Simulation summary

| compound | symmetry | system | theory | calculated energy band gap [eV] | experimental value |
|---|---|---|---|---|---|
| lead monotelluride (PbTe) | - | (001)-oriented slab, about 10 Å thick | HSE | 1.22 | - |
| 2H-WTe2 | P63/mmc | - | PBE+SOC | 0.60 | WTe2 (1T' monolayer, Pmn21): band gap = 0.06 eV (monolayer, film, doped, ARPES) |
| Bi2Te2S | R-3m | sheet, 3 layers | DFT-LDA | 0.34 | bulk Bi2Te2S (R-3m): band gap = 0.22 eV (polycrystal, from the Seebeck coefficient against temperature) |
| Zn₅S₃Se₂ | No. 5 | - | r²SCAN | 2.40 | - |
| NaHFCl | No. 160 | (11-20) surface plane, 8.1 Å film | PW91 | 5.09 | - |
| WSSe | P-3m1 | sheet, 3 layers | HSEsol | 1.39 | WSSe (P3m1): optical gap = 1.84 eV (film, 1 layer, photoluminescence band centre) |
| AlBN₂ | - | (11-20)-oriented slab, about 8 Å thick ({110} on the underlying cubic axes), with As for the outermost Al | PBEsol0 | 4.57 | - |
| B1 yttrium monobismuthide | - | (001) surface plane, 19.0 Å film | GGA-PBE | 0.00 | bulk YBi (Fm-3m): band gap = 0 eV (metallic, no gap) |
| CuPt-type GaInP₂ | - | - | HSE06@PBE | 1.21 | band gap = 1.85 eV (CuPt-ordered, 298 K, ordered alloy, smallest gap observed) |
| SiGeC₂O₈ | No. 1 | - | mBJ | 6.82 | - |
| Al₂Ga₃P₄As | No. 8 | (010) surface plane, 7.8 Å film | HSE06@PBE | 1.95 | - |
| Hf₂SSe₃ | No. 164 | freestanding sheet, 2 layers | GLLB-SC | 1.41 | bulk Hf2SSe3 (alloy, P-3m1): band gap = 1.35 eV (300 K, optical absorption edge) |
| ZnMg₃O₄ | - | (100)-oriented slab, about 8 Å thick, with Sn for the outermost Mg | GGA-PBE | 1.19 | - |
| ZnMgCl₄ | No. 12 | - | HSE06@PBE | 5.86 | - |
| AgInMgSr | No. 139 | - | r²SCAN | 0.00 | - |
| CdTiO3 | R3c | - | HSE | 4.10 | CdTiO3 (Pnma): band gap = 2.8 eV (powder, diffuse reflectance) |
| NbWO4 | - | (100) film, about 10 Å thick ({110} on the underlying tetragonal axes), with Se for the outermost O | PBEsol+D3(BJ)-ATM+SOC | 0.00 | - |
| 3R-molybdenum(IV) selenide | - | freestanding sheet, 3 layers | HSE06@PBE | 1.38 | MoSe2 (3-layer polytype, R3m): optical gap = 1.51 eV (nanostructure, 2 layers, photoluminescence) |
| Ti₂CaBaO₆ | No. 8 | - | HSEsol | 3.48 | - |
| Bi₄Se₂S₃Te | No. 8 | - | GGA-PBE | 0.45 | - |
| Ni₂BaP₂ | No. 139 | - | vdW-DF-C09 | 0.00 | band gap = 0 eV (a metal, no gap) |
| diamond cubic Si | Fd-3m | (110) surface, 5.8 Å film, hydrogen-capped | rev-vdW-DF2 | 1.52 | bulk Si (Fd-3m): band gap = 1.1 eV (bulk) |
| indium(II) sulfide (InS) | No. 194 | freestanding sheet, 2 layers | PBE0@PBE | 2.83 | bulk InS (orthorhombic, Pnnm): band gap = 2.07 eV (4.2 K) |
| Al3P2As | P3m1 | (11-20) surface, 9.8 Å film | GGA-PBEsol | 0.81 | - |